{"formula": "HHfPd", "sg": "P4/nmm, #129", "xc": "r2SCAN", "magnetic moment per atom [μB/atom]": 0.0}
{"formula": "Na₄P₂S₆", "sg": "C2/m, #12", "xc": "r2SCAN", "incompressibility [GPa]": 24}
{"formula": "GdGaO3", "sg": "Pnma", "xc": "r2SCAN", "density [g/cc]": 8.14, "ΔE vs. competing phases [meV per atom]": 24, "cohesion energy [eV/atom]": 6.02}
{"formula": "(201)-oriented La₂O₅Sr₂ surface", "sg": "Cmce, #64", "xc": "r2SCAN", "surface energy γ [J/m²]": 1.0}
{"formula": "CaMnGe", "sg": "P4/nmm", "xc": "r2SCAN", "density [g/cc]": 4.34, "ΔE vs. competing phases [meV per atom]": -93, "cohesion energy [eV/atom]": 3.68}
{"formula": "Te₅Th", "sg": "Cmcm, #63", "xc": "HSE06", "theoretical energy band gap [eV]": 0.0}
{"formula": "CuAu-ordered CuInS₂", "experimental value": "CuInS2 (chalcopyrite): band gap 1.5 eV (direct, rounded value); CuInS2 (chalcopyrite, I-42d): band gap 1.5 eV", "xc": "HSE06", "theoretical E_g^dir [eV]": 1.13, "theoretical band gap in the presence of spin-orbit coupling [eV]": 1.12}
{"formula": "(101)-oriented Al₂MgS₄ surface", "sg": "I4̄, #82", "xc": "r2SCAN", "remark": "may be polar", "surface energy γ [J/m²]": 0.7}
{"formula": "B₂BeNa₂O₅", "sg": "C2/c, #15", "xc": "r2SCAN", "shear modulus [GPa]": 34, "Young's modulus (Y) [GPa]": 86}
{"formula": "SiBr2Cl2", "sg": "C2/c", "xc": "rev-vdW-DF2", "magnetic moment per atom [μB/atom]": 0.0}
{"formula": "BaFSe", "sg": "C2/m, #12", "xc": "r2SCAN+rVV10", "ΔH_f [eV/atom]": -2.9}
{"formula": "AlGdY", "sg": "Pnma, #62", "xc": "r2SCAN", "shear modulus [GPa]": 25.1, "Young's modulus (Y) [GPa]": 65}
{"formula": "BaBe₂N₂", "sg": "I4/mcm, #140", "xc": "r2SCAN+rVV10", "magnetic moment per atom [μB/atom]": 0.0}
{"formula": "BaCd2P2", "sg": "P-3m1", "xc": "r2SCAN+rVV10", "magnetic moment per atom [μB/atom]": 0.0}
{"formula": "TaNb2B6", "sg": "P6/mmm", "xc": "the RPA on formation and cohesion (on r2SCAN's orbitals)", "E_coh (RPA) [eV/atom]": 6.89, "energy of formation from the elements within the RPA [eV/atom]": -0.717}
{"formula": "H₆LiRuY", "sg": "F4̄3m, #216", "xc": "r2SCAN", "shear modulus [GPa]": 49, "Young's modulus (Y) [GPa]": 119}
{"formula": "BNb", "sg": "R3̄m, #166", "xc": "r2SCAN", "magnetic moment per atom [μB/atom]": 0.0}
{"formula": "Al₁₂Fe₇", "sg": "P1̄, #2", "xc": "PBEsol", "maximum local moment m_max [Bohr magnetons]": 1.57, "μ_0M_s [T]": 0.00, "Fermi-level spin polarization magnitude [%]": 0.00, "energy of the lowest non-ferromagnetic order relative to the ferromagnetic state [meV per magnetic atom]": -4}
{"formula": "Mn2Ge", "sg": "P63/mmc", "xc": "r2SCAN", "incompressibility [GPa]": 87}
{"formula": "AlCu₂GaTe₄", "sg": "I4̄, #82", "xc": "r2SCAN", "shear modulus [GPa]": 28, "Young's modulus (Y) [GPa]": 71}
{"formula": "GeIn₂S", "sg": "I4̄2d, #122", "xc": "the RPA on the volume (on r2SCAN's orbitals)", "volume in the random-phase approximation [Å³ per atom]": 27.15}
{"formula": "rutile CoF₂", "experimental value": "density 4.43 g/cm³", "xc": "HSE06", "theoretical E_g^dir [eV]": 5.05, "density [g/cc]": 4.55, "ΔE vs. competing phases [meV per atom]": -429}
{"formula": "Cd2Ge2Sb3N", "sg": "C2", "case": "(110) surface", "xc": "PBEsol", "remark": "perhaps lowered by a distortion", "surface energy γ [J/m²]": 0.5}
{"formula": "rock-salt BrLi", "sg": "Fm3̄m, #225", "experimental value": "cohesive energy 3.23 eV per atom (NaCl type), formation enthalpy -350.2 kJ/mol, or -1.815 eV/atom (298 K, thermochemical tables)", "xc": "the RPA on formation and cohesion (on r2SCAN's orbitals)", "E_coh (RPA) [eV/atom]": 3.08, "energy of formation from the elements within the RPA [eV/atom]": -1.784}
{"formula": "cupromolybdite (Cu₃Mo₂O₉)", "xc": "r2SCAN", "ΔH_f [eV/atom]": -1.5}
{"formula": "(112̄0)-oriented Au₇Tl₂ surface", "sg": "R3̄m, #166", "xc": "r2SCAN", "surface energy γ [J/m²]": 0.6}
{"formula": "ZnBeTe2", "sg": "I-42d", "xc": "HSE06", "theoretical E_g^dir [eV]": 2.83, "theoretical band gap in the presence of spin-orbit coupling [eV]": 2.47}
{"formula": "Ca₃LiO₆Os", "sg": "R3̄c, #167", "xc": "r2SCAN", "shear modulus [GPa]": 62, "Young's modulus (Y) [GPa]": 157}
{"formula": "(010)-oriented Ca₂GePt₂ surface", "sg": "Fdd2, #43", "xc": "r2SCAN", "work function [eV]": 3.1}
{"formula": "CuGd₂RbTe₄", "sg": "Cmcm, #63", "xc": "HSE06", "theoretical E_g^dir [eV]": 1.50}
{"formula": "Ni3Sb", "sg": "Pmmn", "xc": "PBEsol", "shear modulus [GPa]": 60, "Young's modulus (Y) [GPa]": 164}
{"formula": "Al₂GeMgN₄", "sg": "I4̄, #82", "xc": "r2SCAN", "theoretical energy band gap [eV]": 3.6}